DFT results

r²SCAN run on CrReO6 (space group P4/mmm), at 10 GPa finished: computed Eg = 0.0 eV
GGA-PBEsol run on MnCoNi2 (space group Pmmm), +0.5% biaxial strain in the (010) plane finished: lattice constant a = 2.474 angstrom, unit cell dimension b = 3.487 angstrom, c lattice constant = 4.964 angstrom, volumetric mass density = 8.970 g cm⁻³, mean nearest-neighbour distance = 2.446 angstrom, shortest Ni–X distance (X in the first shell) = 2.426 angstrom
TPSS run on AuInSeTe (space group P3m1), at 6 GPa finished: computed Eg = 0.0 eV
Stillinger-Weber (force field) run on Hg4SeTe3 (space group P3m1) finished: GH = 15.24 GPa, Young's modulus (Voigt–Reuss–Hill average) = 41.03 GPa, elastic constant C11 = 66.00 GPa, elastic constant C12 = 35.37 GPa, elastic constant C13 = 31.88 GPa, elastic constant C33 = 68.96 GPa
GGA-PBE run on SnGe3 (space group P-4m2), +1% biaxial strain in the (100) plane finished: average volume per atom = 27 Å3/atom
revTPSS run on BaAl2SnO6 (space group I-42m) finished: direction-averaged hole mass mh (harmonic mean) = 0.983 m₀
r²SCAN run on Ti2W2CN (space group I-4m2) finished: mean density of states in a window of roughly ±0.2 eV centred on EF = 0.744 states/eV per atom
r2SCAN+rVV10 run on Al3B3N5P (space group P3m1) finished: computed Eg = 0.0 eV
r²SCAN run on Sr3B2Cr3O12 (space group P-62m) finished: max. atomic spin moment ms = 2.230 μB
PBE0@PBE run on InGa2AlO6 (space group R3), -0.5% isotropic strain within the (0001) plane finished: computed minimum direct band gap = 4.923 eV
DFT-LDA run on alpha-molybdenum(IV) telluride, +2% isotropic strain within the (0001) plane (remark: without LO-TO splitting) finished: maximum zone-center phonon frequency (no LO-TO splitting) = 294 cm⁻¹; vs experiment: unstrained MoTe2 (P63/mmc): highest zone-centre phonon 290 cm⁻¹ (micro-Raman)
HSE06@PBE run on ordered Ge0.75Si0.25O2 (space group R-3), -1.2% isotropic strain within the (0001) plane finished: computed minimum direct band gap = 3.553 eV
GGA-PBEsol run on Mg2TiSiO6 (space group R3), +2.4% uniaxial strain along [11-20], other dimensions held finished: ΔE vs. the undeformed cell = 5.969 meV atom⁻¹, longitudinal stress in uniaxial tension (+) or compression (−) = 8.914 GPa
GGA-PBE run on Mg2SnSiN4 (space group I-4), under uniaxial strain of -0.75% in the [100] direction finished: ΔE vs. the undeformed cell = 0.299 meV atom⁻¹, longitudinal stress in uniaxial tension (+) or compression (−) = -0.999 GPa
GGA-PBE run on ScTaO4 (scandium orthotantalate) (space group P-4m2) finished: average volume per atom = 11 Å3/atom
GGA-PBEsol run on GeNbCSn (space group Pmm2) finished: mean density of states in a window of roughly ±0.2 eV centred on EF = 0.544 states/eV per atom, ⟨vF⟩ = 4.217 10⁵ m/s